Task: estimate the r²SCAN result for Sn substituting for Mo (site 2 of 2) in beta-MgMoO4 [C2/m] (1 in 4).
Answer: lattice constant a 10.23 Å, lattice constant b 9.304 Å, lattice constant c 7.021 Å, mean distance from the doped site to its 4 nearest neighbours 1.967 Å and change in volume per atom -1.364 %

Q: What does TM give for a (110)-oriented surface of Pd-Cu-Al compound PdCu2Al [No. 216] (4.2 Å film) (remark: doubtful: it includes the strain energy of another functional's geometry)?
A: The surface energy is 1.9 J/m².

Task: estimate the GGA-PBEsol result for a (010)-oriented surface of Y2CrMnO6 (yttrium chromium manganese oxide) [No. 14] (5.6 Å film) (remark: not the ground state).
Answer: ionization potential 4.1 eV

Task: estimate the BEEF-vdW result for Sr2ScO3Cl [No. 129].
Answer: hole mass (harmonic mean over directions) 1.775 m_e

Q: What does HSE06 give for a (100)-oriented surface of Co-Pt compound Co2Pt [No. 12] (3.9 Å film)?
A: The net magnetic moment is 1.6 μB per atom.

Task: estimate the HSE06 result for Pd3Te4 (palladium telluride) [No. 141].
Answer: density of states within about 0.4 eV of the Fermi level 0.436 states/eV per atom

Task: estimate the GGA-PBEsol result for a vanadium substitutional on titanium (site 2 of 2) in AgCrTiS4 (silver chromium titanium sulfide) [No. 3] (1 in 4).
Answer: net spin moment of the cell 10.99 μB and largest spin moment on one atom 2.508 μB

Q: What does GGA-PBEsol give for Ga7Te10 [R32]?
A: The lattice constant a is 14.28 Å and the lattice constant c is 17.77 Å.
Measurements on Ga7Te10 (R32) find a = 14.323, c = 17.855 Å (diffraction).

Q: What does optB88-vdW give for a neutral Mn vacancy (site 1 of 2) in Rb2Mn3Se4 [Ibam] (36-atom cell) (remark: not the ground state)?
A: The net spin moment of the cell is 53 μB and the largest spin moment on one atom is 4.448 μB.

Q: What does TASK give for a (110)-oriented surface of ZrNiB4 (zirconium nickel boride) [No. 65] (11.2 Å film)?
A: The density of states within about 0.2 eV of the Fermi level is 0.281 states/eV per atom.

Task: estimate the LDA result for the (001) surface of FeAl5 [Pmma] (20.8 Å film).
Answer: work function 4.4 eV

Task: estimate the r²SCAN result for a neutral Bi vacancy (site 1 of 2) in Ni3Bi2Se2 [C2/m] (28-atom cell).
Answer: mean outward shift of the defect site's first shell of neighbours 0.315 Å and largest shift of a host atom 0.617 Å

Q: What does HSE06 give for an oxygen substitutional on fluorine in RbScHgF6 (rubidium scandium mercury fluoride) [No. 149] (5.56% O)?
A: The computed widest gap near the Fermi level is 3.228 eV, the computed gap between filled and empty levels is 3.228 eV, the net spin moment of the cell is 1 μB and the largest spin moment on one atom is 0.893 μB.

Task: estimate the GGA-PBEsol result for a (001)-oriented surface of Pd-In compound PdIn4 [No. 125] (5.8 Å film).
Answer: computed band gap 0.0 eV

Task: estimate the HSE06 result for Ca2RuH6 (calcium ruthenium hydride) [No. 225].
Answer: computed band gap 3.9 eV

Q: What does r²SCAN give for OsAl2B2 [P4/mbm]?
A: The formation energy is -0.3 eV per atom.

Task: estimate the r2SCAN+rVV10 result for a neutral vanadium-on-lanthanum antisite defect in MgLa2VO6 (magnesium lanthanum vanadium oxide) [No. 148] (30-atom cell).
Answer: net spin moment of the cell 5 μB and largest spin moment on one atom 1.911 μB

Task: estimate the HSE06 result for a (001)-oriented surface of SrCa2Te3 (strontium calcium telluride) [No. 71] (20.4 Å film).
Answer: ionization potential 4.9 eV

Task: estimate the BEEF-vdW result for a bismuth substitutional on silicon in CuSiO3 [No. 51] (1 in 6) (remark: not the ground state; doubtful: the cell isn't fully relaxed).
Answer: net spin moment of the cell 5 μB and largest spin moment on one atom 0.612 μB

Task: estimate the HSE06 result for MgV2HfO6 (magnesium vanadium hafnium oxide) [No. 146] (remark: doubtful).
Answer: computed widest gap near the Fermi level 2.329 eV

Task: estimate the GGA-PBEsol result for the neutral copper vacancy (site 1 of 3) in Sr-La-Cu compound Sr2LaCu9 [No. 12] (36-atom cell).
Answer: density of states within about 0.4 eV of the Fermi level 0.547 states/eV per atom

Q: What does r2SCAN+rVV10 give for Ta substituting for Sn in stannite Cu2CdSnSe4 [I-42m] (1 in 4) (remark: doubtful: the moment doesn't fit the electron count, so bands are partly filled on this k-mesh)?
A: The net spin moment of the cell is 0.556 μB and the largest spin moment on one atom is 0.316 μB.

Q: What does HSE06 give for the (10-10) surface of Sr2Au3Ga6 [P-62m] (6.8 Å film) (remark: doubtful: it includes the strain energy of another functional's geometry)?
A: The surface energy is 0.9 J/m².

Q: What does GGA-PBEsol give for the neutral scandium vacancy (site 2 of 2) in Sc2PbZrO6 (scandium lead zirconium oxide) [No. 146] (70-atom cell, from the pure elements)?
A: The formation energy is 10.1 eV.